compound & symmetry & system & measured & theory & remark & result \\
\hline
Al$_{5}$RhZr & P4/mmm & - & - & rSCAN & - & average DOS within approximately ±0.2 eV of the Fermi level 0.294 states/eV per atom \\
NiPdPt$_{2}$Sc$_{4}$ & R$\bar{3}$m & at 12 GPa & - & DFT (r2SCAN) & - & average DOS within approximately ±0.2 eV of the Fermi level 0.586 states/eV per atom \\
In2BiSb & P21/m & -0.75% biaxial strain in the (100) plane & - & DFT (PBEsol) & doubtful & average DOS within approximately ±0.2 eV of the Fermi level 0.278 states/eV per atom; strain energy E$_{s}$ 0.556 meV per atom \\
Fe$_{3}$Sn$_{2}$ & R$\bar{3}$m & at 4.5 GPa & Fe3Sn2 (rhombohedral, R-3m) at ambient pressure: ordered moment 2.02 μB (for Fe, 4.2 K) & DFT (PBEsol) & - & average DOS within approximately ±0.2 eV of the Fermi level 0.653 states/eV per atom; spin polarization near the Fermi level 1.69 %; maximum spin magnetic moment on a single atom 2.004 μ_B \\
GeMnNSc$_{6}$ & F$\bar{4}$3m & - & - & PBEsol+SOC & - & average DOS within approximately ±0.2 eV of the Fermi level 0.979 states/eV per atom; maximum spin magnetic moment on a single atom 3.454 μ_B; highest atom-resolved orbital moment m$_{L}$ in absolute value 0.015 μ_B \\
AlCu$_{4}$Lu$_{5}$ & P4/mmm & - & - & r²SCAN+SOC & - & average DOS within approximately ±0.2 eV of the Fermi level 0.531 states/eV per atom \\
Fe2AlB2 & Cmmm & - & ordered moment 1.19 μB (powder, for Fe, 2 K, saturation magnetization per Fe atom) & TASK & - & average DOS within approximately ±0.2 eV of the Fermi level 0.223 states/eV per atom; spin polarization near the Fermi level -11.18 %; maximum spin magnetic moment on a single atom 1.747 μ_B \\
B2 GaRu & Pm$\bar{3}$m & - & - & TM & - & average DOS within approximately ±0.2 eV of the Fermi level 0.874 states/eV per atom; average v$_{F}$ 4.895 10⁵ m/s \\
HfS$_{2}$Se$_{4}$Ta$_{2}$ & P3m1 & +1.5% biaxial strain in the (0001) plane & - & TASK & - & average DOS within approximately ±0.2 eV of the Fermi level 0.539 states/eV per atom \\
Mo2N & I41/amd & +2.4% uniaxial strain along [110] & - & SCAN & - & average DOS within approximately ±0.2 eV of the Fermi level 0.641 states/eV per atom; strain energy E$_{s}$ 7.829 meV per atom; uniaxial normal stress (compression negative) 8.811 GPa \\
C$_{2}$W & R$\bar{3}$m & on the lattice of WB2 & - & hybrid DFT (HSE06) & - & average DOS within approximately ±0.2 eV of the Fermi level 0.252 states/eV per atom; average v$_{F}$ 9.201 10⁵ m/s \\
Mg4CuGa & I422 & at 4 GPa & - & SCAN & - & average DOS within approximately ±0.2 eV of the Fermi level 0.338 states/eV per atom \\
Ru4CoAu4 & I4/mmm & -3.6% biaxial strain in the (100) plane, other dimensions held & - & HISS & - & average DOS within approximately ±0.2 eV of the Fermi level 0.419 states/eV per atom; spin polarization near the Fermi level -5.04 %; maximum spin magnetic moment on a single atom 2.501 μ_B \\
B$_{8}$MnRe & P2/m & - & - & r²SCAN+SOC & - & average DOS within approximately ±0.2 eV of the Fermi level 0.207 states/eV per atom; maximum spin magnetic moment on a single atom 0.881 μ_B; highest atom-resolved orbital moment m$_{L}$ in absolute value 0.003 μ_B \\
Ca$_{2}$HfIr$_{4}$Nb$_{3}$ & C222 & - & - & DFT (r2SCAN) & - & average DOS within approximately ±0.2 eV of the Fermi level 0.360 states/eV per atom \\
BC$_{3}$Hf$_{4}$ & Pm$\bar{3}$m & - & - & MS2 & - & average DOS within approximately ±0.2 eV of the Fermi level 0.259 states/eV per atom \\
FeGaMnV & F$\bar{4}$3m & - & - & MS-B86bl & doubtful & average DOS within approximately ±0.2 eV of the Fermi level 0.594 states/eV per atom; average v$_{F}$ 2.007 10⁵ m/s; spin polarization near the Fermi level -92.46 %; maximum spin magnetic moment on a single atom 1.238 μ_B \\
ZnP$_{2}$ (zinc diphosphide) & R3m & -1% biaxial strain in the (11-20) plane & - & DFT (r2SCAN) & - & average DOS within approximately ±0.2 eV of the Fermi level 0.302 states/eV per atom; average v$_{F}$ 9.741 10⁵ m/s; strain energy E$_{s}$ 1.563 meV per atom; avg. in-plane stress (+ = tension) -1.574 GPa \\
O$_{6}$PPdSr & P312 & - & - & TM & doubtful: the average over energy may be far from the value at the Fermi level itself, and can even change the other way & average DOS within approximately ±0.2 eV of the Fermi level 0.605 states/eV per atom \\
LaCuO3 & R-3c & +2% uniaxial strain along [11-20] & - & PBEsol+D3(BJ) & - & average DOS within approximately ±0.2 eV of the Fermi level 0.266 states/eV per atom \\
rock-salt YSe & Fm-3m & +1.6% uniaxial strain along [001] & - & SOGGA & - & average DOS within approximately ±0.2 eV of the Fermi level 0.489 states/eV per atom; average v$_{F}$ 8.435 10⁵ m/s; strain energy E$_{s}$ 3.573 meV per atom; uniaxial normal stress (compression negative) 3.162 GPa \\
GeSeTe & Immm & at 4.5 GPa & - & GAM & - & average DOS within approximately ±0.2 eV of the Fermi level 0.378 states/eV per atom \\
Au$_{4}$Ni & I4/mmm & - & - & LDA (VWN) & - & average DOS within approximately ±0.2 eV of the Fermi level 0.491 states/eV per atom \\
AsCaNSr & Cmcm & - & - & optB88-vdW & - & average DOS within approximately ±0.2 eV of the Fermi level 0.350 states/eV per atom \\
CoNi$_{3}$ & I4/mmm & - & CoNi3 (Fm-3m): ordered moment 1.9 μB (for Co, neutron diffraction) & optB88-vdW & - & average DOS within approximately ±0.2 eV of the Fermi level 1.356 states/eV per atom; spin polarization near the Fermi level -77.49 %; maximum spin magnetic moment on a single atom 1.667 μ_B \\
CoGaOsZr & F$\bar{4}$3m & - & - & DFT (PBEsol) & - & average DOS within approximately ±0.2 eV of the Fermi level 0.266 states/eV per atom; average v$_{F}$ 2.491 10⁵ m/s; G$_{H}$ 85.51 GPa; Young's modulus (Voigt–Reuss–Hill average) 226.1 GPa; stiffness matrix element C11 309.9 GPa; stiffness matrix element C12 162.1 GPa \\
Au$_{3}$Nb$_{2}$ & I4/mmm & - & - & DFT (PBEsol) & - & average DOS within approximately ±0.2 eV of the Fermi level 0.677 states/eV per atom \\
Hf3Ti3CoSeS & P-6 & +0.8% biaxial strain in the (0001) plane & - & r²SCAN+SOC & - & average DOS within approximately ±0.2 eV of the Fermi level 0.555 states/eV per atom; strain energy E$_{s}$ 1.976 meV per atom; avg. in-plane stress (+ = tension) 1.866 GPa \\
TaRu3 & I4/mmm & on the lattice of TaAl3 & - & TPSS & - & average DOS within approximately ±0.2 eV of the Fermi level 1.261 states/eV per atom; average v$_{F}$ 3.611 10⁵ m/s \\
Au$_{2}$Nb$_{3}$ & I4/mmm & -3% uniaxial strain along [001] & - & DFT (PBEsol) & - & average DOS within approximately ±0.2 eV of the Fermi level 0.636 states/eV per atom; strain energy E$_{s}$ 10.79 meV per atom; uniaxial normal stress (compression negative) -6.868 GPa \\
CdI2-type vanadium(IV) telluride & - & +1.5% biaxial strain in the (0001) plane & - & r²SCAN+rVV10 & - & average DOS within approximately ±0.2 eV of the Fermi level 0.795 states/eV per atom; average v$_{F}$ 2.473 10⁵ m/s; spin polarization near the Fermi level 73.06 %; maximum spin magnetic moment on a single atom 1.637 μ_B; strain energy E$_{s}$ 2.899 meV per atom; avg. in-plane stress (+ = tension) 1.227 GPa \\
In$_{3}$Ir$_{4}$Sn$_{3}$ & P2/m & - & - & DFT-LDA & - & average DOS within approximately ±0.2 eV of the Fermi level 0.394 states/eV per atom \\